When 9R-ZnS [R3m, #160] is calculated with r2SCAN, the direction-averaged hole mass m_h (harmonic mean) is 0.439 m₀, the Hill-averaged shear modulus G_H is 35.43 GPa, the Young's modulus E in the Hill approximation is 92.37 GPa, the elastic stiffness coefficient c11 is 129.2 GPa and the elastic stiffness coefficient c12 is 58.77 GPa. When ZnS (phase not stated) is measured, the hole mass is 0.58 m_e and the Young's modulus is 75 GPa (CVD material). When ZnS (sphalerite, F-43m) is measured, the shear modulus is 32.3 GPa (isotropic polycrystal average).
We ran LAK on Bi2O2Se [I4/mmm, #139] and found that its direction-averaged hole mass m_h (harmonic mean) is 0.563 m₀. As measured, Bi2O2Se (I4/mmm) has a hole mass of 2.41 m_e (single crystal, longitudinal, ARPES).